At the DFT (PBE) level, CsTa3O6(SeO3)2 in No. 164 shows a calculated band gap of 2.61 eV. In experiments on LiGaO2 (Pna21), the band gap is 5.6 eV (powder, optical band gap). According to G₀W₀@r2SCAN, plus r2SCAN's shift by spin-orbit coupling, lithium gallium oxide (LiGaO2) in No. 33 (geometry optimized with r2SCAN) has a calculated band gap of 6.20 eV. According to BLYP, K2Te in Fm-3m has a calculated band gap of 2.06 eV. According to r2SCAN meta-GGA, copper cadmium titanium oxide (Cu3CdTi4O12) in No. 204 has a calculated band gap of 1.22 eV. According to an optimally tuned hybrid, K3B6O10Cl in No. 160 (geometry optimized with r2SCAN) has a calculated band gap of 9.50 eV. As measured, CuGaSe2 (I-42d) has a band gap of 1.6 eV. At the r2SCAN0 level, chalcopyrite CuGaSe2 in I-42d shows a calculated band gap of 2.38 eV. When DyNiSb (F-43m) is measured, the band gap is 0.13 eV (quoted experiment). According to r2SCAN+rVV10, corrected for spin-orbit coupling, half-Heusler DyNiSb (remark: 4f levels left out) has a calculated band gap of 0.40 eV. According to LC-ωPBE, MnGeP2 chalcopyrite (geometry optimized with r2SCAN) has a calculated band gap of 6.36 eV. Experiment gives KOs2O6 (Fd-3m) a band gap of 0 eV (β-pyrochlore, a metal, no gap). According to HSE06+D3, pyrochlore KOs2O6 has a calculated band gap of 0.28 eV. When Mg2Si (Fm-3m) is measured, the band gap is 0.77 eV (antifluorite, 0 K, indirect). According to revPBE, antifluorite Mg2Si has a calculated band gap of 0.26 eV. Experimentally, Rh2O3 (R-3c) has an optical gap of 1.22 eV (corundum, 298 K, indirect, reflectance). At the r2SCANh level, Rh2O3 in R-3c shows a calculated band gap of 2.01 eV. When BiO(IO3) (Pca21) is measured, the optical gap is 3.27 eV (indirect, hydrothermal photocatalyst powder, UV-vis diffuse reflectance Tauc). According to G₀W₀@r2SCAN, BiO(IO3) in No. 29 (r2SCAN+rVV10 optimized structure) has a calculated band gap of 3.91 eV.